Computed values

Within HLE17, rock salt strontium oxide (on the r2SCAN structure) is found to have a computed band gap of 4.37 eV. Experiment gives SrO (Fm-3m) a band gap of 6.0 eV. Ag2GeS3 (Cmc21) was studied in HSE06, where its lattice constant a equals 11.956 Å, its lattice constant b equals 7.069 Å and its lattice constant c equals 6.447 Å. Experimentally, it has a = 11.79, b = 7.075, c = 6.342 Å (powder XRD refinement, on the paper's own axes). Within AM05, indium monotelluride (Fm-3m, #225) is found to have a volume of 29.4 Å³ per atom. In the lab, it shows a volume of 29.22 Å³/atom (diffraction). sigma-phase AlTa2 was studied in PBEsol, where its formation energy equals -0.25 eV per atom. Experiment gives it a formation enthalpy of -34.2 kJ/mol (298 K, Knudsen effusion mass spectrometry). Within vdW-DF2, Magnéli phase tetravanadium heptoxide is found to have a spin moment of V of 1.30 μB. Within LDA, Heusler Co2MnSn is found to have a volume of 12.4 Å³ per atom. Experimentally, it has a volume of 13.57 Å³/atom (diffraction). Within HSE06, cesium manganese bromide (P63/mmc, #194) is found to have an isotropic shear modulus of 4.12 GPa, an isotropic Young's modulus of 11.1 GPa, an isotropic Poisson's ratio of 0.347, an elastic constant C11 of 21.2 GPa, an elastic constant C12 of 7.5 GPa and an elastic constant C13 of 4.0 GPa. C15 TaV2 was studied in PBE, where its isotropic shear modulus equals 34.3 GPa, its isotropic Young's modulus equals 97.4 GPa, its isotropic Poisson's ratio equals 0.418, its elastic constant C11 equals 256 GPa, its elastic constant C12 equals 168 GPa and its elastic constant C13 equals 168 GPa. In the lab, it shows a shear modulus of 47.8 GPa (10 K, resonant ultrasound spectroscopy) and a Poisson's ratio of 0.375 (300 K, resonant ultrasound spectroscopy). In the lab, TaV2 (alloy, Im-3m) shows a Young's modulus of 143.8 GPa (295 K, resonant ultrasound spectroscopy). sodium sulfate-V was studied in r2SCAN, where its electronic permittivity equals 2.18. orthorhombic zinc germanium nitride (Pna21, #33) was studied in r2SCAN, where its formation energy equals -0.34 eV per atom. Within HSE06+D3, K2Mn(SO4)2·2H2O (P-1, #2) (remark: D3 may have made this false) is found to have a computed band gap of 6.02 eV. Within r2SCAN+D4, Ge3NiY (Cmmm, #65) is found to have a lattice constant a of 4.059 Å, a lattice constant b of 21.435 Å and a lattice constant c of 4.066 Å. As measured, it has a = 4.054, b = 21.52, c = 4.062 Å (orthorhombic SmNiGe3-type, 300 K, Cmmm setting, powder x-ray diffraction with Si reference, on the paper's own axes). S3TaTl (Pnma, #62) (on the r2SCAN structure) was studied in an optimally tuned hybrid with spin-orbit coupling, where its computed band gap equals 1.17 eV. In the lab, it shows an optical gap of 0.78 eV (at an unstated temperature). phosphorus pentaselenide (P21/c, #14) was studied in HSE06, where its volume equals 32.9 Å³ per atom. Experiment gives it a volume of 26.97 Å³/atom (295 K, diffraction). Within r2SCAN+rVV10, B1 lead telluride is found to have a static dielectric constant of 253.0. As measured, it has a static permittivity of 425 (rock-salt). Cs2MgSe8Sn3 (P212121, #19) was studied in r2SCAN, where its computed band gap equals 1.79 eV. As measured, it has a band gap of 1.92 eV (orthorhombic). cadmoselite (cadmium selenide) was studied in BEEF-vdW (remark: without LO-TO splitting), where its highest zone-center phonon frequency equals 170 cm⁻¹. Within revPBE+D3, BaV2O6·H2O (P212121, #19) is found to have a formation energy of -2.13 eV per atom. Pb4Ga4GeS12 (P-421c) was studied in MS2, where its lattice constant a equals 12.761 Å and its lattice constant c equals 6.156 Å. Experimentally, it has a = 12.673, c = 6.128 Å (293 K, diffraction). Within PET-OMATPES (a learned potential that was trained on r2SCAN), at its own relaxed structure and not DFT's, γ-tungsten trioxide is found to have a volume of 13.4 Å³ per atom. Measurements on WO3 (P21/c) find a volume of 13.22 Å³/atom (diffraction). Within optB88-vdW, Mo2S3 (P21/m) is found to have a lattice constant a of 6.149 Å, a lattice constant b of 3.216 Å, a lattice constant c of 8.688 Å and a cell angle β of 102.53 degrees. orthorhombic strontium plumbate (Pnma, #62) was studied in revTPSS, where its formation energy equals -1.77 eV per atom. In the lab, it shows a formation enthalpy of -949.4 kJ/mol (powder, 298.15 K, isoperibol solution calorimetry in 6M HCl). Within MS2, sperrylite (platinum diarsenide) is found to have a computed least direct gap of 1.14 eV. Within SCAN, beta-MnS (F-43m) is found to have a lattice constant a of 5.522 Å. In experiments on it, a = 5.61 Å (zincblende, red form).